DFT results

Ni$_2$GeSi (No. 31) / SevenNet-0 (machine-learned potential) / shear modulus (Hill average): 31.18 GPa / Young's modulus (Hill average): 87.42 GPa
Cd$_3$Hg$_3$Se$_5$Te (No. 156) / PBEsol / shear modulus (Hill average): 13.90 GPa / Young's modulus (Hill average): 38.12 GPa / elastic constant C11: 69.01 GPa / elastic constant C12: 43.14 GPa / elastic constant C13: 35.28 GPa
Ga4Al2P3SbAs2 (Cm) / MACE-MPA-0 (machine-learned potential) / shear modulus (Hill average): 35.96 GPa / Young's modulus (Hill average): 92.89 GPa / highest zone-centre vibration of the computed cell: 388.1 cm⁻¹ / energy of mixing from Ga4Al2P3As3 and Ga4Al2P3Sb3 in the Cm structure: 2.428 meV/atom / Poisson's ratio (Hill average): 0.292 / Vickers hardness (empirical estimate): 5.430 GPa
GeSi$_2$C$_2$Sn (No. 156) / PET-OMat-S (machine-learned potential) / shear modulus (Hill average): 61.53 GPa / Young's modulus (Hill average): 155.4 GPa / elastic constant C11: 185.4 GPa / elastic constant C12: 62.45 GPa / elastic constant C13: 59.24 GPa / elastic constant C33: 257.9 GPa
Sn$_6$Ge$_8$Si$_3$C$_3$ (No. 6) / SevenNet-0 (machine-learned potential) / shear modulus (Hill average): 18.66 GPa / Young's modulus (Hill average): 50.55 GPa / highest zone-centre vibration of the computed cell: 534.4 cm⁻¹ / energy of mixing from Sn3Ge4Si3 and Sn3Ge4C3 in the R3m structure: 88.17 meV/atom / Poisson's ratio (Hill average): 0.355 / Vickers hardness (empirical estimate): 2.817 GPa
LaY$_3$Ge$_2$I$_4$ (No. 6) / PBE+D3(BJ) / shear modulus (Hill average): 15.93 GPa / Young's modulus (Hill average): 39.75 GPa / highest zone-centre vibration of the computed cell: 205.4 cm⁻¹ / energy of mixing from La2GeI2 and Y2GeI2 in the R-3m structure: 7.179 meV/atom / Poisson's ratio (Hill average): 0.247
PtCuAl$_3$ (No. 156) / EAM (force field) (remark: doubtful: it relaxed to a cell whose proportions differ from the given one's by over 8%) / shear modulus (Hill average): 12.60 GPa / Young's modulus (Hill average): 36.08 GPa / elastic constant C11: 108.5 GPa / elastic constant C12: 99.76 GPa / elastic constant C13: 59.98 GPa / elastic constant C33: 130.8 GPa
SnPtS$_2$Se$_2$ (No. 12) / SevenNet-0+D3(BJ) (machine-learned potential) / shear modulus (Hill average): 12.39 GPa / Young's modulus (Hill average): 33.20 GPa
Pd$_3$PtS$_4$ (No. 69) / r²SCAN / shear modulus (Hill average): 24.60 GPa / Young's modulus (Hill average): 69.02 GPa / energy of mixing from PtS and PdS in the P42/mmc structure: -1.177 meV/atom / Poisson's ratio (Hill average): 0.403 / longitudinal speed of sound in a polycrystal: 4.614 km/s / transverse speed of sound in a polycrystal: 1.862 km/s
zincblende InP (No. 216) / GFN1-xTB (tight binding) / shear modulus (Hill average): 23.21 GPa / Young's modulus (Hill average): 62.52 GPa / elastic constant C11: 88.91 GPa / elastic constant C12: 57.63 GPa / elastic constant C44: 30.24 GPa / Poisson's ratio (Hill average): 0.347 [experimental value: shear modulus = 34 GPa, Young's modulus = 86 GPa, C11 = 102.2 GPa (zinc-blende, single crystal, 298 K, average of three measurements, ultrasound velocity), C12 = 57.6 GPa (cubic ZnS structure), C44 = 46 GPa (cubic ZnS structure), Poisson's ratio = 0.37 (zincblende, single crystal, 300 K, stress and strain within (111) plane, derived from measured elastic constants, ultrasound velocity)]
bcc Ta / PET-OMat-S (machine-learned potential) / shear modulus (Hill average): 34.41 GPa / Young's modulus (Hill average): 97.26 GPa / elastic constant C11: 226.2 GPa / elastic constant C12: 167.9 GPa / elastic constant C44: 38.41 GPa / Poisson's ratio (Hill average): 0.413 [experimental value: shear modulus = 69 GPa (bcc (A2)), Young's modulus = 190 GPa (bcc, 293 K), C11 = 267 GPa (bcc), C12 = 154.5 GPa (bcc, 298 K), C44 = 82 GPa (single crystal, 300 K), Poisson's ratio = 0.35 (body-centered cubic)]
Al$_3$As$_2$Bi (No. 119) / PBEsol / shear modulus (Hill average): 32.03 GPa / Young's modulus (Hill average): 81.69 GPa / elastic constant C11: 111.5 GPa / elastic constant C12: 25.37 GPa / elastic constant C13: 45.68 GPa / elastic constant C33: 88.39 GPa
CrWMoO9 (P2/m) / PET-MAD-S 1.6 (machine-learned potential) / shear modulus (Hill average): 108.5 GPa / Young's modulus (Hill average): 268.2 GPa / highest zone-centre vibration of the computed cell: 884.5 cm⁻¹
FeCoNi (No. 12) / MEAM (force field) / shear modulus (Hill average): 78.80 GPa / Young's modulus (Hill average): 209.2 GPa [experimental value: FeCoNi (alloy, Fm-3m): shear modulus = 65 GPa (isotropic average from single-crystal sound velocities); FeCoNi (fcc, Fm-3m): Young's modulus = 162.3 GPa (tensile test)]
ZnSiO$_3$ (No. 155) / PBE / shear modulus (Hill average): 79.14 GPa / Young's modulus (Hill average): 210.9 GPa / elastic constant C11: 333.9 GPa / elastic constant C12: 205.0 GPa / elastic constant C13: 100.5 GPa / elastic constant C33: 406.9 GPa
ScAl3N4 (Pm-3m) / PET-OMAD-S+D3(BJ) (machine-learned potential) / shear modulus (Hill average): 202.2 GPa / Young's modulus (Hill average): 470.1 GPa / energy of mixing from ScN and AlN in the Fm-3m structure: 164.3 meV/atom / Poisson's ratio (Hill average): 0.163 / longitudinal speed of sound in a polycrystal: 10.92 km/s / transverse speed of sound in a polycrystal: 6.933 km/s
TaPO$_5$ (No. 129) / r²SCAN / shear modulus (Hill average): 75.71 GPa / Young's modulus (Hill average): 193.7 GPa / elastic constant C11: 372.2 GPa / elastic constant C12: 61.37 GPa / elastic constant C13: 80.06 GPa / elastic constant C33: 185.6 GPa
Pb$_2$BiSb$_3$O$_6$S$_6$ (No. 1) / PBEsol / shear modulus (Hill average): 23.92 GPa / Young's modulus (Hill average): 63.79 GPa / highest zone-centre vibration of the computed cell: 533.5 cm⁻¹ / Poisson's ratio (Hill average): 0.333 / longitudinal speed of sound in a polycrystal: 3.939 km/s / transverse speed of sound in a polycrystal: 1.970 km/s
B$_3$N$_2$P (No. 156) / MACE-MPA-0 (machine-learned potential) / shear modulus (Hill average): 135.1 GPa / Young's modulus (Hill average): 345.3 GPa / elastic constant C11: 372.7 GPa / elastic constant C12: 132.1 GPa / elastic constant C13: 203.3 GPa / elastic constant C33: 626.2 GPa
BaSrSi$_4$ (No. 20) / PET-MAD-S 1.6 (machine-learned potential) / shear modulus (Hill average): 30.68 GPa / Young's modulus (Hill average): 77.84 GPa / energy of mixing from BaSi2 and SrSi2 in the P4332 structure: 1.808 meV/atom / Poisson's ratio (Hill average): 0.269 / longitudinal speed of sound in a polycrystal: 5.025 km/s / transverse speed of sound in a polycrystal: 2.826 km/s
Cu$_3$Zn$_2$ (No. 71) / PET-OMat-S (machine-learned potential) / shear modulus (Hill average): 37.52 GPa / Young's modulus (Hill average): 101.7 GPa
Hf2CoPt3Si4 (Cm) / PET-OMat-S (machine-learned potential) / shear modulus (Hill average): 63.85 GPa / Young's modulus (Hill average): 171.4 GPa / highest zone-centre vibration of the computed cell: 542.9 cm⁻¹
Ag$_2$AlGaTe$_4$ (No. 82) / MACE-MPA-0 (machine-learned potential) / shear modulus (Hill average): 14.63 GPa / Young's modulus (Hill average): 38.93 GPa / highest zone-centre vibration of the computed cell: 273.3 cm⁻¹
K3RbNi2O4 (Amm2) / PBE / shear modulus (Hill average): 13.46 GPa / Young's modulus (Hill average): 34.52 GPa / highest zone-centre vibration of the computed cell: 810.9 cm⁻¹ / largest spin moment on one atom: 1.184 μB / energy of mixing from Rb2NiO2 and K2NiO2 in the I4/mmm structure: 5.802 meV/atom / Poisson's ratio (Hill average): 0.283